compound & space group & method & remark & result & measured \\
\hline
lanthanum rhodate & Pnma, orthorhombic & vdW-DF-cx & - & formation energy -2.27 eV/atom & - \\
cubic dysprosia & - & MS2 & - & formation energy -3.66 eV/atom & formation enthalpy = -1863 kJ/mol, or -3.862 eV/atom (C-type, 298.15 K) \\
Sr₂CaWO₆ & P2₁/c, monoclinic & r2SCANh & - & lattice constant a 5.751 Å; lattice constant b 5.862 Å; lattice constant c 10.008 Å; cell angle β 125.24 degrees & a = 5.77, b = 5.854 Å (powder X-ray diffraction, on the paper's own axes) \\
scheelite-type PWO & I4₁/a, tetragonal & SCAN & - & isotropic shear modulus 26.9 GPa; isotropic Young's modulus 72.7 GPa; isotropic Poisson's ratio 0.349; elastic constant C11 115 GPa; elastic constant C12 71.5 GPa; elastic constant C13 59.5 GPa & - \\
MnIrSn & F-43m & PBE & - & lattice constant a 6.145 Å & a = 6.182 Å (diffraction) \\
cubic magnesium germanide & - & HSE06+D3 & - & lattice constant a 6.267 Å & a = 6.38 Å (300 K) \\
Cd2SiO4 & Fddd & r2SCANh & - & bulk modulus 133 GPa & bulk modulus = 119.2 GPa (single crystal, 298 K, single-crystal X-ray diffraction in a diamond-anvil cell to 9.51 GPa) \\
CuAl2-type Zr₂Ni & - & MS2 & - & bulk modulus 126 GPa & bulk modulus = 119 GPa (CuAl2 type (C16), extrapolated to 0 K) \\
BaTm₂CuO₅ & Pnma, orthorhombic & PBE0 & 4f levels left out & theoretical least direct gap 4.56 eV & - \\
α-MnMoO4 & C2/m & BLYP & - & lattice constant a 10.650 Å; lattice constant b 9.691 Å; lattice constant c 7.217 Å; cell angle β 105.93 degrees & a = 10.469, b = 9.516, c = 7.143 Å (single crystal, single-crystal X-ray diffraction, on the paper's own axes) \\
Cu2SnS3 & Cc & RPBE & - & theoretical band gap 0.00 eV & - \\
GdScO3 & Pnma & BLYP & - & electronic permittivity 4.90 & - \\